First-principles data

Compound  Space group  System  Functional  E_vac − EF [eV]  lab value
Hf2Nb2C3  C2/m, No. 12  (101) slab  r²SCAN  3.76  -
2H-TaSe2  P6_3/mmc, No. 194  (0001) slab  optB86b-vdW  5.57  TaSe2 (P63/mmc): work function 5.5 eV (film, 4 layers, in-situ ultraviolet photoemission)
Rh2ZnB  Cmcm, No. 63  (010) slab  r²SCAN  4.01  -
YB2C2  P4/mbm, No. 127  (001) slab  PBEsol  3.19  -
Ca2Pd3Cu  R-3m, No. 166  (01-15) slab  r²SCAN  3.37  -
Ni13Zn3  I4/mmm, No. 139  (102) slab  r²SCAN  4.86  -
MnNb3Se6  P6_322, No. 182  (0001) slab  r²SCAN+rVV10  4.04  -
Ba3Pt4As4  Immm  (114) surface  r²SCAN  3.47  -
CaLaAl  P63/mmc  (11-23) surface  r²SCAN  2.89  -
ZrZn3  Pm-3m, No. 221  (211) slab  r²SCAN  3.69  -
ordered HfGa1.5Al0.5  Cmmm, No. 65  (010) slab  r²SCAN  3.98  -
PrNi4B  P6/mmm, No. 191  (10-12) slab, no spin  RPBE  3.79  -